DFT results

| Crystal | Space group | System | Functional | Remark | Result | experimental value |
|---|---|---|---|---|---|---|
| MoN₃Sr | P1, triclinic | substitutional vanadium on the Mo site (site 1 of 2), on 1 of 6 sublattice sites | TASK | - | total magnetization of the cell 1 μB; maximum local spin moment 0.312 μB | - |
| Ga3AlTeSe3 | P3m1 | Sb substituting for Te (next to 3 Al), 1 in 6 | r²SCAN+D3(BJ)-ATM | - | substitutional energy 1.7 eV | - |
| CSi₆ | R3m, rhombohedral | substitutional Al on the C site (Al_C) (site 1 of 2), on 1 of 8 sublattice sites | DFT-HSE06 | doubtful: it includes the strain energy of another functional's geometry | substitutional energy -0.7 eV | - |
| ordered Ti₂CS₀.₅Se₀.₅ | P6̄m2, hexagonal | - | DFT-PBEsol | without LO-TO splitting | highest optical phonon frequency at Γ 619 cm-1 | - |
| CuInGeSe4 | C2 | - | evGW@r²SCAN | - | calculated band gap 1.7 eV | CuInGeSe4 (tetragonal): band gap 1.3 eV |
| Cl₆HoNa₃(010) slab | P2₁/c, monoclinic | 7.2-Å-thick slab | DFT-PBEsol | - | γ_surf 0.2 J/m² | - |
| Hf₃S₅Te | P31m, trigonal | neutral S vacancy defect (Vac_S) (site 1 of 2), periodic cell with 27 atoms | r²SCAN+D3(BJ) | - | mean outward relaxation of the nearest neighbours around the defect 0.319 Å; largest displacement of a host atom 0.325 Å | - |
| ordered CuIn₀.₅Ga₀.₅SeTe(100) slab | C2, monoclinic | 5.9-Å-thick slab | DFT-HSE06 | - | calculated band gap 1.7 eV | - |
| Au₇BaPd₅ | C2, monoclinic | neutral Au vacancy defect (Vac_Au) (next to 8 Au, 1 Ba and 5 Pd), 26-atom simulation cell, with respect to the elemental phases | DFT-PBEsol | - | formation energy 1.0 eV | - |
| AlMnNiRh(110) slab | F4̄3m, cubic | 6.2-Å-thick slab | DFT-r2SCAN | - | net spin moment 1.2 μB per atom | - |
| Pd2AgSn4 | R-3m | - | DFT-PBEsol | - | E_f -0.4 eV/atom | - |
| ordered CsNa₀.₅Li₀.₅GeF₆ | C2, monoclinic | - | AM05 | doubtful: it includes the strain energy of another functional's geometry | energy relative to the composition-weighted average of CsLiGeF₆ and CsNaGeF₆ in their P312 forms 3.013 meV atom⁻¹ | - |
| Sc₃Se(001) slab | Cmcm, orthorhombic | 4.2-Å-thick slab | DFT-r2SCAN | - | γ_surf 1.6 J/m² | - |
| HfNb₃O₆ | R3̄, rhombohedral | substitutional As on the O site (As_O) (3-fold site), on 1 of 24 sublattice sites | DFT-PBEsol | doubtful: the moment doesn't fit the electron count, so bands are partly filled on this k-mesh | total magnetization of the cell 0.783 μB; maximum local spin moment 0.128 μB | - |
| MgSc2Ni | P4/mmm | (110) surface, 6.8 Å film | DFT-HSE06 | - | electronic density of states near the Fermi level (within about 0.2 eV) 0.652 states/eV per atom | - |
| Ge₂Pt | P2₁/c, monoclinic | - | PET-OMat-S (machine-learned potential) | - | cell volume per atom 19 Å3/atom | Ge2Pt (Pnnm): volume 17.39 Å³/atom (diffraction) |
| BaKSb | F4̄3m, cubic | - | DFT-r2SCAN | - | lattice parameter a 8.247 Å | - |
| Ca₂HgO₃ | Immm, orthorhombic | - | r²SCAN+rVV10 | - | cell volume per atom 14 Å3/atom | - |
| Ir₄Ta₃W | Pmmm, orthorhombic | substitutional Au on the Ir site (Au_Ir) (next to 4 Ir, 6 Ta and 2 W), on 1 of 16 sublattice sites | r²SCAN+SOC | - | electronic density of states near the Fermi level (within about 0.4 eV) 0.591 states/eV per atom | - |
| Pd₁₂Sn₃W | P4/mmm, tetragonal | neutral W antisite on the Pd site (W_Pd) (site 1 of 5), periodic cell with 32 atoms | N12 | - | electronic density of states near the Fermi level (within about 0.4 eV) 0.542 states/eV per atom | - |
| Cr₂MnTa₃ | Cmmm, orthorhombic | - | DFT-PBEsol | - | electronic density of states near the Fermi level (within about 0.4 eV) 0.802 states/eV per atom; energy relative to the composition-weighted average of Cr₅Mn and Ta₅Mn in their Cmmm forms -103.7 meV atom⁻¹ | - |
| ordered Ge₀.₇₅Si₀.₂₅ | Pmc2₁, orthorhombic | substitutional As on the Ge site (As_Ge) (site 3 of 3), on 1 of 24 sublattice sites | vdW-DF-cx | doubtful: it includes the strain energy of another functional's geometry | substitutional energy 0.5 eV | - |
| CaAlSi | I41md | - | DFT-HSE06 | - | electronic density of states near the Fermi level (within about 0.4 eV) 0.285 states/eV per atom | - |
| Ir5CoAl4 | P4/mmm | (110) surface, 6.3 Å film | DFT-r2SCAN | - | γ_surf 2.2 J/m² | - |
| PdNiCu2 | R-3m | (11-20) surface, 6.5 Å film | DFT-PBEsol | - | γ_surf 2.0 J/m² | - |
| NbRhRuSc(110) slab | F4̄3m, cubic | 13.4-Å-thick slab | r²SCAN+D3(BJ)-ATM | doubtful | electronic density of states near the Fermi level (within about 0.2 eV) 0.708 states/eV per atom | - |
| ordered In₀.₆Al₀.₄P₀.₂As₀.₈(100) slab | Imm2, orthorhombic | 8.3-Å-thick slab | SevenNet-0 (machine-learned potential) | - | γ_surf 0.5 J/m² | - |
| ordered InP₀.₃₇₅As₀.₆₂₅ | P3m1, trigonal | neutral As vacancy defect (Vac_As) (site 4 of 5), periodic cell with 48 atoms | DFT (LDA) | doubtful | total magnetization of the cell 0.320 μB; maximum local spin moment 0.052 μB | - |
| In6N5As | Cm | neutral In vacancy (site 3 of 4), 36-atom cell | DFT-HSE06 | - | calculated max. energy gap near E_F 0.377 eV; calculated E_gap (HOMO-LUMO) 0.000 eV | - |
| Fe₂Pd₅Pt₂ | C2/m, monoclinic | - | HISS | - | electronic density of states near the Fermi level (within about 0.2 eV) 0.369 states/eV per atom; spin polarization near the Fermi level -45.75 %; maximum local spin moment 3.772 μB | - |
| HfIr₂Y(110) slab | P4/mmm, tetragonal | 4.5-Å-thick slab | DFT-r2SCAN | - | electronic density of states near the Fermi level (within about 0.2 eV) 0.552 states/eV per atom | - |
| Cu₄Ga₆Y | P6̄m2, hexagonal | substitutional Ge on the Ga site (Ge_Ga) (12-fold site), on 1 of 18 sublattice sites | MS0 | doubtful: it includes the strain energy of another functional's geometry | substitutional energy 0.6 eV | - |